Simulation summary

PBEsol predicts that InAl₂P₂As (space group I4̄m2, tetragonal) (biaxial ε_∥ = +1.5%, (001) plane) has a strain along the (001) plane normal of -1.626 %.

AM05 gives xenotime-type LuPO₄ a formation energy from the elements of -3.1 eV/atom. Experiment gives it a formation enthalpy of -1956 kJ/mol (powder, 298.15 K, oxide-melt solution calorimetry).

rigid-ion Morse (force field) gives MgZnO₂ (space group P6̄m2, hexagonal) (under uniaxial strain of +1% in the [11̄00] direction) (remark: without LO-TO splitting) a highest phonon wavenumber at q = 0 (without LO–TO splitting) of 632 1/cm.

PBEsol gives KH (space group Fm-3m) a unit cell dimension a of 5.604 Å, a density ρ of 1.514 g/cm^3, an average nearest-neighbour interatomic distance of 2.802 Å and a mean separation ⟨d⟩ between potassium and its 6 closest neighbors of 2.802 Å. Measurements on it find a = 5.71 Å (powder, 300 K) and a density of 1.47 g/cm³ (B1).